Within PBEsol, strontium gallate (P2₁) is found to have a static k value of 10.1. In the lab, SrGa2O4 (phase not stated) shows a static permittivity of 9.2 (ceramic, at microwave frequency, sintered at 1275 C). MgTlAsCl6 (P312) was studied in PBEsol, where its static k value equals 15.6. Within r2SCAN, S₃SeTe₂Zn₆ (C2) is found to have a static k value of 9.7. zinc-blende BP (F-43m) (-2% uniaxial strain along [110]) was studied in BLYP, where its static k value equals 8.9. When unstrained BP (F-43m) is measured, the static permittivity is 11. Cl₆KMgP (P312) (+3.6% biaxial strain in (101̄0), no Poisson relaxation) was studied in PBEsol, where its static k value equals 24.5. Within PBEsol, CdMg₂Se₂Te₄Zn₃ (C2) (remark: doubtful) is found to have a static k value of 10.3. HfO₆SnZn₂ (R3) was studied in r²SCAN+D3(BJ)-ATM, where its static k value equals 16.3. Nb₂O₇Sn₂ (C2/m) was studied in PBEsol, where its static k value equals 46.3.